First-principles data

DFT-PBEsol predicts that ScAgHfS4 (Imma, #74) has a harmonic average of the effective mass of holes over crystal directions of 0.323 mₑ.
DFT-PBEsol predicts that InAl5P6 (C222, #21) ((001) biaxial strain, ε = -2.25%) has a harmonic average of the effective mass of holes over crystal directions of 0.340 mₑ, a strain energy E_s of 8.366 meV atom⁻¹ and an average in-plane normal stress (+ tensile, − compressive) of -2.862 GPa.
GLLB-SC gives a sheet of ScGeBiTe4 (+1.5% biaxial strain in its plane) a harmonic average of the effective mass of holes over crystal directions of 0.602 mₑ.
r2SCAN+D3(BJ) predicts that β-tetrathiafulvalene (C6H4S4) has a harmonic average of the effective mass of holes over crystal directions of 2.518 mₑ.
r2SCAN+D3(BJ) gives C14H12N2Se4 (P-1, #2) (under an applied pressure of 2 GPa) a harmonic average of the effective mass of holes over crystal directions of 2.141 mₑ.
DFT-r2SCAN gives CdZn4S2Se3 (Imm2, #44) ((100) biaxial strain, ε = -1%) a harmonic average of the effective mass of holes over crystal directions of 0.337 mₑ, a strain energy E_s of 1.731 meV atom⁻¹ and an average in-plane normal stress (+ tensile, − compressive) of -1.238 GPa.
r2SCAN+D3(BJ) predicts that C10H8N2S (P-1) (at 4.5 GPa) has a harmonic average of the effective mass of holes over crystal directions of 2.564 mₑ.
DFT-PBEsol gives TiSTe (I212121, #24) (remark: doubtful: the gap is so narrow that the bands may be inverted) a harmonic average of the effective mass of holes over crystal directions of 0.397 mₑ.
DFT (LDA) gives LaYScAlO6 (R3, #146) (uniaxial strain ∥ [11-20]: -1.5%, transverse dimensions constant) (remark: doubtful) a harmonic average of the effective mass of holes over crystal directions of 1.811 mₑ.
MS2 predicts that Sc3InAlN5 (R3m, #160) has a harmonic average of the effective mass of holes over crystal directions of 0.611 mₑ.
PBEsol+D3(BJ) gives C4H10N2O2 (Pnma, #62) ((100) biaxial strain, ε = +0.8%) a harmonic average of the effective mass of holes over crystal directions of 3.116 mₑ.
DFT-PBEsol predicts that Pb2Sn2HgS5 (Cm) (+0.5% biaxial strain in the (001) plane) has a harmonic average of the effective mass of holes over crystal directions of 0.237 mₑ, a strain energy E_s of 0.220 meV atom⁻¹ and an average in-plane normal stress (+ tensile, − compressive) of 0.325 GPa.
r2SCAN+rVV10 predicts that C2H2N6O4 (P21/c) (remark: doubtful) has a harmonic average of the effective mass of holes over crystal directions of 5.558 mₑ.
PBEsol+D3 gives C2H9N4O4P (Cc, #9) (remark: doubtful) a harmonic average of the effective mass of holes over crystal directions of 5.234 mₑ.
rVV10 predicts that C16H8F2N2S2 (P21/c, #14) (remark: doubtful) has a harmonic average of the effective mass of holes over crystal directions of 1.188 mₑ.
GLLB-SC predicts that cadmium diarsenide (I4122, #98) (remark: doubtful) has a harmonic average of the effective mass of holes over crystal directions of 0.210 mₑ. As measured, CdAs2 (I4122) has a hole mass of 0.346 m_e (in the basal plane, cyclotron resonance).
SOGGA11 predicts that CO2 (Cmce) has a harmonic average of the effective mass of holes over crystal directions of 3.216 mₑ.
DFT-r2SCAN gives CdMnSe2 (Cm, #8) ((001) biaxial strain, ε = +0.8%) a harmonic average of the effective mass of holes over crystal directions of 0.448 mₑ, a largest single-site spin moment (m_max) of 4.395 Bohr magnetons, a strain energy E_s of 0.953 meV atom⁻¹ and an average in-plane normal stress (+ tensile, − compressive) of 0.699 GPa.
TASK gives Cs4Au2AsP (Amm2, #38) a harmonic average of the effective mass of holes over crystal directions of 1.116 mₑ.
DFT-r2SCAN gives Cd2As3I (C2/c, #15) ((010) biaxial strain, ε = +2%) a harmonic average of the effective mass of holes over crystal directions of 0.607 mₑ, a strain energy E_s of 4.117 meV atom⁻¹ and an average in-plane normal stress (+ tensile, − compressive) of 1.310 GPa.
PBEsol+D3(BJ) predicts that C12H9NOS2 (P21/c, #14) has a harmonic average of the effective mass of holes over crystal directions of 1.936 mₑ.
r2SCAN+rVV10 gives C2H6Br5SeTa (Cmc21, #36) ((100) biaxial strain, ε = +0.8%) a harmonic average of the effective mass of holes over crystal directions of 2.544 mₑ, a strain energy E_s of 0.159 meV atom⁻¹ and an average in-plane normal stress (+ tensile, − compressive) of 0.166 GPa.
DFT-PBEsol predicts that Al2Ga3N3As2 (C2) (remark: doubtful) has a harmonic average of the effective mass of holes over crystal directions of 1.278 mₑ.
DFT-PBEsol predicts that InAl4P2As3 (Imm2, #44) (at the lattice parameters of InGa4P2As3) has a harmonic average of the effective mass of holes over crystal directions of 0.368 mₑ.
mBEEF gives Mg2PN3 (Cmc21) (-2.4% biaxial strain in the (100) plane) a harmonic average of the effective mass of holes over crystal directions of 1.162 mₑ.
N12 gives C2H8BrN (C2/m, #12) (at the lattice parameters of C2H8IN) (remark: doubtful) a harmonic average of the effective mass of holes over crystal directions of 9.225 mₑ.
DFT-r2SCAN predicts that BaPtTeO6 (P312, #149) (remark: doubtful) has a harmonic average of the effective mass of holes over crystal directions of 4.245 mₑ.
DFT (LDA) gives Cd6SSe2Te3 (Pm, #6) (remark: doubtful: the gap is so narrow that the bands may be inverted) a harmonic average of the effective mass of holes over crystal directions of 0.090 mₑ.
MS2 predicts that neon (Fm-3m, #225) (remark: doubtful) has a harmonic average of the effective mass of holes over crystal directions of 5.675 mₑ.
DFT-PBEsol gives tin(II) diphosphate (P21/c, #14) (at the lattice parameters of Cu2P2O7) a harmonic average of the effective mass of holes over crystal directions of 0.907 mₑ.
DFT-r2SCAN gives MgCd2HgS4 (I-42m) a harmonic average of the effective mass of holes over crystal directions of 0.515 mₑ and a median energy of optical transitions of 6.095 eV.
r2SCAN+D3(BJ) predicts that NaNbS2 (P-6m2, #187) has a harmonic average of the effective mass of holes over crystal directions of 0.644 mₑ.